First-principles data

Formula  Space group  Case  measured  Functional  Remark  Result
Ni2PtPd  P4mm, no. 99  -  -  DFT-PBE  -  volume 13.3 Å³ per atom
SnCdS2  R3m, no. 160  -  -  DFT-r2SCAN  -  theoretical band gap 0.94 eV
FeNaGe3O8  P-1, no. 2  -  -  PBE+U  -  volume 15.3 Å³ per atom
GaInSb2  P3m1, no. 156  +1% biaxial strain in the (0001) plane  -  WC  -  lowest optical phonon at the zone centre (negative if imaginary) 32.11 cm⁻¹
Ge5Si11  Pm, no. 6  +1% biaxial strain in the (010) plane  -  rSCAN  -  theoretical smallest direct gap 0.649 eV
rhombohedral graphite (carbon)  R-3m, no. 166  +1.5% biaxial strain in the (0001) plane, other dimensions held  -  rev-vdW-DF2  -  mean distance to the nearest neighbour 1.445 Å; shortest distance from C to its first shell of neighbours 1.445 Å; longest distance from C to its first shell of neighbours 1.445 Å
HgRb2F4  I4/mmm, no. 139  at 2 GPa  -  DFT-PBEsol  -  mean electron effective mass 0.61 electron masses
InBP2  R3m, no. 160  -3.6% biaxial strain in the (0001) plane  -  PET-OMAD-S (machine-learned potential)  -  energy relative to the unstrained cell 19.95 meV/atom; mean in-plane stress, positive in tension -4.693 GPa
NiCu2S3  P-6m2, no. 187  -  -  DFT-PBE  -  density of states within about 0.4 eV of the Fermi level 0.627 states/eV per atom; spin polarisation near the Fermi level -9.75 %; largest spin moment on one atom 0.242 μB
AlIrPtAs  Pmn21, no. 31  -  -  DFT-PBE  -  formation energy -0.53 eV per atom
Zn3MgS4  P3m1, no. 156  -  Zn0.75Mg0.25S (alloy, P63mc): band gap 3.95 eV (film, 300 K, optical transmission)  PW91  -  theoretical band gap 2.32 eV
Sn2ZnMgSb4  I-4, no. 82  -  -  MACE-MPA-0 (machine-learned potential)  -  formation energy -0.09 eV per atom
AgCo  P2/m, no. 10  -  -  DFT-PBE  -  net magnetic moment 0.84 μB per atom
GaYN2  R-3m, no. 166  -  -  MACE-MPA-0 (machine-learned potential)  -  elastic constant C11 244.2 GPa; elastic constant C12 135.4 GPa; elastic constant C13 78.01 GPa; elastic constant C33 275.2 GPa; elastic constant C44 48.46 GPa
Ga2PSb  P3m1, no. 156  -  -  PET-OMAD-S (machine-learned potential)  -  shear modulus (Hill average) 31.45 GPa; Young's modulus (Hill average) 80.48 GPa; elastic constant C11 103.8 GPa; elastic constant C12 43.44 GPa; elastic constant C13 29.48 GPa; elastic constant C33 136.2 GPa
MnCuBaYO5  P4mm, no. 99  -  -  DFT-r2SCAN  -  net magnetic moment 0.42 μB per atom
rhombohedral BaTiO3  R3m  -1.5% uniaxial strain along [0001]  unstrained BaTiO3 (perovskite, P4mm): band gap 3.3 eV (approximate)  GW (G0W0 from PBEsol)  -  theoretical band gap 3.84 eV
Sr2RuSnO6  I4/m  +1.2% uniaxial strain along [100]  -  DFT-PBE  not the ground state  volume 13.3 Å³ per atom
PbSnNa2I6  P4/mmm, no. 123  at 1.5 GPa  -  DFT-PBEsol  without LO-TO splitting  highest zone-center phonon frequency 141 cm⁻¹
zinc-blende SiGe  F-43m, no. 216  -  -  DFT-PBEsol  -  bulk modulus 81 GPa
Zn3HgCd2Te6  P3m1, no. 156  -  -  PBE+D3(BJ)  -  theoretical band gap 0.40 eV
NdOBr  Cmme  -  -  DFT-PBEsol  doubtful: the gap is so narrow that the bands may be inverted  mean electron effective mass 4.90 electron masses
Ga2NP  P3m1, no. 156  -  -  MACE-MPA-0+D3(BJ) (machine-learned potential)  -  formation energy -0.27 eV per atom
Sc5AlN6  P-6m2  -  -  DFT-PBEsol  -  density 3.676 g/cm³; mean distance to the nearest neighbour 2.098 Å; lattice constant a 3.647 Å; lattice constant c 13.17 Å; mean distance from the Sc site to its 4 nearest neighbours 2.126 Å
WMoP2Br2  P-6m2  at 2 GPa  -  r2SCAN+rVV10  -  theoretical band gap 0.00 eV
RuMnAs  P-62m, no. 189  at 3 GPa  -  DFT-PBE  -  density of states within about 0.2 eV of the Fermi level 0.424 states/eV per atom; spin polarisation near the Fermi level -38.40 %; largest spin moment on one atom 3.978 μB
RuCoNi  I4mm  on the lattice of FeCoNi  -  DFT-PBEsol  -  mean Fermi velocity 3.090 10⁵ m/s; spin polarisation near the Fermi level -1.71 %; Drude plasma energy (mean over directions) 6.654 eV; Drude plasma energy (in the basal plane) 7.148 eV; Drude plasma energy (along c) 5.537 eV; resistivity times mean free path, ρλ (mean over directions) 4.570 10⁻¹⁶ Ω m²
rock-salt calcium monoselenide  -  -  smallest direct gap 4.9 eV (NaCl structure, 2 K, at X)  DFT-r2SCAN  -  theoretical smallest direct gap 3.480 eV
GeZrTi2O8  I-4m2, no. 119  -  -  DFT-PBE  doubtful: it includes the strain energy of another functional's geometry  formation energy -2.51 eV per atom
NbZrC2  P4/mmm, no. 123  -  -  DFT-PBE  -  volume 12.1 Å³ per atom
AlIn  Pm-3m, no. 221  -  -  DFT-PBEsol  -  density of states within about 0.2 eV of the Fermi level 0.452 states/eV per atom; elastic constant C11 45.47 GPa; elastic constant C12 61.72 GPa; elastic constant C44 17.24 GPa
ScIn3O6  R32, no. 155  -  -  SevenNet-0 (machine-learned potential)  -  formation energy -2.08 eV per atom